Compound; Symmetry; System; Theory; Remark; Result; experiment
SnScSbTe4; R3m, rhombohedral; -; DD-PBE0; -; theoretical E_gap 0.53 eV; -
La2RhPd; P4/mmm; -; LDA; -; theoretical E_gap 0.00 eV; -
Tl4H4Te3Se; P1, triclinic; -; SevenNet-l3i5+D3(BJ) (machine-learned potential); doubtful: the cell and its end members may not have kept one structure; mixing enthalpy with respect to P-1 TlHSe and P-1 TlHTe 2.719 meV per atom; -
Al4InPAs4; R3m, rhombohedral; -; r2SCAN; -; static k value 10.8; -
MgCaS2; R-3m, rhombohedral; -; LDA; -; volume per atom 19.2 Å³ per atom; -
Ir2ZrAs2; I4/mmm, tetragonal; with the lattice vectors of ZrCo2As2; LDA; -; density of electronic states g(E) within roughly 0.2 eV on either side of the Fermi level 0.695 states/eV per atom; -
AlPtGe; F-43m, cubic; -; r²SCAN+SOC; doubtful; density of electronic states g(E) within roughly 0.4 eV on either side of the Fermi level 0.379 states/eV per atom; -
MgGa2SnN4; I-42m; -; LDA; -; electron band mass 0.14 m_e; -
CaBa2GeTe4; P2/m, monoclinic; -; MVS; doubtful; electron band mass 0.43 m_e; -
ZnHfN2; P3m1; +1.5% uniaxial strain along [0001]; r2SCAN; -; volume per atom 12.1 Å³ per atom; -
zinc-blende AlSb; -; uniaxial [111] strain of -2%; PET-OMat-S (machine-learned potential); -; volume per atom 29.9 Å³ per atom; unstrained AlSb (F-43m): volume 28.86 Å³/atom (diffraction)
Zn2HgBeS4; R3m, rhombohedral; uniaxial [1-100] strain of -0.75%; PBEsol; doubtful; static k value 11.3; -
NiCoHfSi3; R3m, rhombohedral; -0.5% (0001) biaxial strain; LDA; -; "density of electronic states g(E) within roughly 0.2 eV on either side of the Fermi level 0.351 states/eV per atom; ΔE vs. the undeformed cell 0.693 meV per atom; mean biaxial stress (tension positive) -1.385 GPa"; -
CoNi5; P4/mmm; -1.6% uniaxial strain along [110]; MEAM (force field); -; volume per atom 10.9 Å³ per atom; -
cubic inverse perovskite Ca3GeO; -; -; B3PW91; -; volume per atom 21.1 Å³ per atom; volume 21.14 Å³/atom (diffraction)
ScLaLi2Te4; P2/m, monoclinic; -; PBEsol; -; E_form -1.24 eV per atom; -
Ga3InAs4; Pmm2, orthorhombic; +0.5% (010) biaxial strain; GFN1-xTB (tight binding); -; volume per atom 24.4 Å³ per atom; -
Nb2TiCN2; I4mm, tetragonal; -; TM; -; density of electronic states g(E) within roughly 0.2 eV on either side of the Fermi level 0.386 states/eV per atom; -
wolframite-type WZnO4; -; uniaxial [001] strain of +2.4%; HSE06; -; theoretical E_gap 4.41 eV; -
LiLu2AuO2Te2; P-4m2; -; revTPSS; doubtful: it includes the strain energy of another functional's geometry; E_form -2.00 eV per atom; -
Sr2SiGeO6; Fm-3m; -; PBEsol; -; E_form -2.61 eV per atom; -
TaW2Nb; Immm; -; PBEsol; -; "density of electronic states g(E) within roughly 0.4 eV on either side of the Fermi level 0.726 states/eV per atom; largest normal-mode wavenumber at the simulation cell's Brillouin-zone center 255.8 cm^-1"; -
Co3Fe2Ge; P-3m1, trigonal; -; r2SCAN; -; "cell length a 4.029 Å; c-axis length 4.953 Å; density ρ 8.613 g/cc; mean nearest-neighbour distance 2.461 Å; d_min(Fe–first shell) 2.455 Å; maximum first-shell Fe–neighbour separation r_max 2.864 Å"; -
V2TiScP2; I4mm, tetragonal; with the lattice vectors of ScZrV2P2; r2SCAN; without LO-TO splitting; top zone-centre optical mode 359 cm^-1; -
ZnBe3Se4; P-43m, cubic; under 12 GPa pressure; PBEsol; -; static k value 7.9; -
BiCdP; I212121, orthorhombic; -; PBEsol; -; volume per atom 26.4 Å³ per atom; -
CoAlSb; F-43m; -; SevenNet-l3i5 (machine-learned potential); -; lowest q = 0 optical phonon frequency ν_opt (minus sign if imaginary) 179.8 cm^-1; -
TiAg3NaS4; P-43m, cubic; -; MVS; -; hole conductivity effective mass (directional harmonic mean) 0.763 m_e; -
Ge8S3Se4Te; R3m, rhombohedral; -; r2SCAN; -; E_form -0.15 eV per atom; -
Sn2CuIn; P4/mmm; on the lattice of Ag2CuIn; r²SCAN-L; -; theoretical E_gap 0.00 eV; -
In3AlS4Se2; Cm, monoclinic; -; r2SCAN; -; "average ε_∞ 4.650; isotropically averaged refractive index n(λ → ∞) 2.156"; -
InCuTe2; Pmn21, orthorhombic; -; HSE06; doubtful: it includes the strain energy of another functional's geometry; E_form -0.37 eV per atom; InCuTe2 (I-42d): formation enthalpy -107.1 kJ/mol